Cu2GeSTe2 (space group Imm2) (+3% uniaxial strain along [001], other dimensions held) was studied in PET-OMat-S (machine-learned potential) (remark: without LO-TO splitting), where its highest-frequency Γ mode without LO–TO splitting equals 256 cm⁻¹.

HfRh2Ni (space group P4/mmm) was studied in HSE06 (remark: without LO-TO splitting), where its highest-frequency Γ mode without LO–TO splitting equals 236 cm⁻¹.

SnLiCa (space group I4/mmm) (lattice parameters set to CaLiBi values) was studied in HSE06 (remark: without LO-TO splitting), where its highest-frequency Γ mode without LO–TO splitting equals 354 cm⁻¹.

RbC (space group P-62m) was studied in PBEsol (remark: without LO-TO splitting), where its highest-frequency Γ mode without LO–TO splitting equals 1846 cm⁻¹.

Within rev-vdW-DF2, CaTiPt2Sn (space group I-4m2) (remark: without LO-TO splitting) is found to have a highest-frequency Γ mode without LO–TO splitting of 234 cm⁻¹.

CuWTi2 (space group P4/mmm) was studied in PET-OMAD-S (machine-learned potential) (remark: without LO-TO splitting), where its highest-frequency Γ mode without LO–TO splitting equals 286 cm⁻¹.

Al4NP3 (space group P-4m2) was studied in SevenNet-l3i5+D3(BJ) (machine-learned potential) (remark: without LO-TO splitting), where its highest-frequency Γ mode without LO–TO splitting equals 503 cm⁻¹.

In experiments on SnS2 (P-3m1), the highest zone-centre phonon is 339 cm⁻¹ (single crystal, room-temperature far-infrared reflectivity). Within PBEsol, SnS2 (space group Pna21) (remark: without LO-TO splitting) is found to have a highest-frequency Γ mode without LO–TO splitting of 360 cm⁻¹.